Simulation summary

Crystal & Symmetry & System & experiment & Method & Remark & Result \\
\hline
Ta$_{3}$AlC$_{2}$ MAX phase & - & - & - & PBEsol & - & density of states within about 0.4 eV of the Fermi level 0.199 states/eV per atom \\
monoclinic Hf$_{2}$Zr$_{5}$N$_{7}$ & No. 12 & ε$_{biax}$ = +2.4% in the (010) plane & - & LDA & - & density of states within about 0.4 eV of the Fermi level 0.318 states/eV per atom \\
Ba3ReH7 & P63/mmc & on the lattice of Ca3ReH7 & - & PBEsol & - & density of states within about 0.4 eV of the Fermi level 0.242 states/eV per atom \\
high-temperature trivanadium pentoxide & No. 15 & ε$_{biax}$ = -2% in the (001) plane & unstrained V3O5 (P2/c): ordered moment = 0.67 μB (for V, 1.5 K, neutron powder diffraction) & PBEsol & - & density of states within about 0.4 eV of the Fermi level 0.664 states/eV per atom; spin polarisation near the Fermi level 66.81 %; largest spin moment on one atom 1.518 μB; mean in-plane stress, positive in tension -4.939 GPa \\
monoclinic Ir$_{2}$CoNi$_{5}$Si$_{8}$ & No. 6 & ε$_{biax}$ = +1.5% in the (001) plane & - & r2SCAN & - & density of states within about 0.4 eV of the Fermi level 0.301 states/eV per atom \\
monoclinic CoAuTe$_{4}$ & No. 14 & - & - & r2SCAN & - & density of states within about 0.4 eV of the Fermi level 0.459 states/eV per atom \\
monoclinic copper germanium telluride & No. 9 & - & - & PBE & - & density of states within about 0.4 eV of the Fermi level 0.321 states/eV per atom \\
monoclinic Re$_{4}$S$_{2}$SeTe$_{5}$ & No. 6 & - & - & rev-vdW-DF2 & - & density of states within about 0.4 eV of the Fermi level 0.310 states/eV per atom \\
tetragonal Pt$_{4}$CuAl$_{10}$ & No. 139 & +1.2% axial strain in the [110] direction & - & LDA & - & density of states within about 0.4 eV of the Fermi level 0.367 states/eV per atom \\
Ga3N2P & P3m1 & -3% biaxial strain in the (0001) plane, other dimensions held & - & PBEsol & - & density of states within about 0.4 eV of the Fermi level 0.082 states/eV per atom; energy relative to the unstrained cell 27.23 meV/atom; mean in-plane stress, positive in tension -10.42 GPa \\
W3TiS2Se6 & Pm & - & - & PBE & - & density of states within about 0.4 eV of the Fermi level 0.322 states/eV per atom \\
cubic Ti$_{4}$Co$_{7}$Ge$_{6}$ & No. 229 & +2% axial strain in the [111] direction & - & RPBE & doubtful & density of states within about 0.4 eV of the Fermi level 0.711 states/eV per atom \\
monoclinic La$_{2}$PbSnS$_{6}$ & No. 14 & - & - & PBEsol & - & density of states within about 0.4 eV of the Fermi level 0.214 states/eV per atom \\
monoclinic PbSiGe$_{2}$ & No. 8 & P1 ordered phase, 50% dissimilar pairs & - & PBE & - & density of states within about 0.4 eV of the Fermi level 0.177 states/eV per atom; energy relative to the Cm order 43.57 meV/atom \\
monoclinic TiRuNi$_{2}$Si$_{8}$ & No. 10 & under 2 GPa pressure & - & r2SCAN & - & density of states within about 0.4 eV of the Fermi level 0.255 states/eV per atom \\
trigonal AuCu$_{2}$Bi$_{3}$ & No. 164 & constrained to the AuCu$_{2}$Sn$_{3}$ lattice & - & PBEsol & - & density of states within about 0.4 eV of the Fermi level 0.384 states/eV per atom \\
orthorhombic Ti$_{2}$NbCo$_{8}$Cu & No. 25 & ε$_{biax}$ = +2% in the (001) plane & - & PBEsol & - & density of states within about 0.4 eV of the Fermi level 1.391 states/eV per atom; energy relative to the unstrained cell 10.13 meV/atom; mean in-plane stress, positive in tension 6.862 GPa \\
Nb2WMoS8 & Pmm2 & +1% biaxial strain in the (010) plane & - & optB88-vdW & - & density of states within about 0.4 eV of the Fermi level 0.427 states/eV per atom \\
hexagonal Ca$_{3}$CrN$_{3}$ & No. 176 & under 5 GPa pressure & - & LDA & doubtful & density of states within about 0.4 eV of the Fermi level 0.513 states/eV per atom \\
orthorhombic LiMoPO$_{5}$ & No. 62 & ε$_{biax}$ = +1% in the (100) plane & - & LDA & - & density of states within about 0.4 eV of the Fermi level 0.277 states/eV per atom; spin polarisation near the Fermi level 10.54 %; largest spin moment on one atom 0.728 μB; energy relative to the unstrained cell 2.120 meV/atom; mean in-plane stress, positive in tension 2.954 GPa \\
orthorhombic HfNbN$_{2}$ & No. 74 & - & - & PBE & - & density of states within about 0.4 eV of the Fermi level 0.371 states/eV per atom \\
hexagonal ScTaSbP & No. 187 & P$\bar{6}$m2 ordered phase, 30% dissimilar pairs & - & PBE & - & density of states within about 0.4 eV of the Fermi level 0.400 states/eV per atom \\
orthorhombic hafnium monosilicide & No. 65 & relaxed from orthorhombic Amm2 & - & PBE & - & density of states within about 0.4 eV of the Fermi level 0.513 states/eV per atom; energy relative to the Cmmm structure 0.49 meV/atom \\
tetragonal SrV$_{2}$C$_{2}$ & No. 99 & ↑↓↑↓ spin stacking of (110) planes & - & PBE & - & density of states within about 0.4 eV of the Fermi level 0.742 states/eV per atom; largest spin moment on one atom 0.000 μB; energy relative to the ferromagnetic start 2.70 meV per V atom \\
monoclinic MnFe$_{2}$Ni$_{3}$ & No. 12 & - & - & r2SCAN & - & density of states within about 0.4 eV of the Fermi level 0.633 states/eV per atom; spin polarisation near the Fermi level -46.41 %; largest spin moment on one atom 3.382 μB \\
hexagonal HfCo$_{6}$Ge$_{6}$ & No. 191 & - & - & PBE & - & density of states within about 0.4 eV of the Fermi level 0.678 states/eV per atom \\
inverse trirutile Cr$_{2}$WO$_{6}$ & - & ↑↓↑↓ spin stacking of (100) planes & Cr2WO6 (P42/mnm): ordered moment = 2.14 μB (for Cr, 4.2 K) & PBEsol & - & density of states within about 0.4 eV of the Fermi level 0.202 states/eV per atom; largest spin moment on one atom 2.547 μB; energy relative to the ferromagnetic start -7.71 meV per Cr atom \\
hexagonal Ta$_{5}$N$_{6}$ & No. 193 & - & - & PBE & doubtful & density of states within about 0.4 eV of the Fermi level 0.280 states/eV per atom \\
orthorhombic tungsten ditelluride & No. 31 & sheared by +2.25% between the [010] and [100] axes & - & PBE+D3(BJ) & - & density of states within about 0.4 eV of the Fermi level 0.290 states/eV per atom; energy relative to the unstrained cell 2.138 meV/atom; shear stress 1.225 GPa \\
monoclinic Zr$_{4}$S$_{5}$Se$_{3}$ & No. 6 & constrained to the Pt$_{4}$S$_{5}$Se$_{3}$ lattice & - & PBE & - & density of states within about 0.4 eV of the Fermi level 0.265 states/eV per atom \\
trigonal Co$_{6}$Pd & No. 164 & - & - & PBEsol & - & density of states within about 0.4 eV of the Fermi level 0.959 states/eV per atom; spin polarisation near the Fermi level -52.42 %; largest spin moment on one atom 1.718 μB \\
MnFeTi4O8 & F-43m & - & - & PBEsol & - & density of states within about 0.4 eV of the Fermi level 0.630 states/eV per atom; spin polarisation near the Fermi level -36.69 %; largest spin moment on one atom 3.675 μB \\